Computed values

## hexagonal SnPd2 (space group P6_3/mmc)
LDA results
remark: doubtful: it includes the strain energy of another functional's geometry
formation energy: -0.52 eV/atom

## trigonal In3Co2 (space group P-3m1)
GAM results
formation energy: 0.19 eV/atom

## cubic Al2NiPt (space group Fm-3m)
SCAN results
remark: doubtful: it includes the strain energy of another functional's geometry
formation energy: -1.03 eV/atom

## α-WB
PBEsol results
volume: 10.3 Å³/atom
experiment: volume 10.27 Å³/atom (diffraction)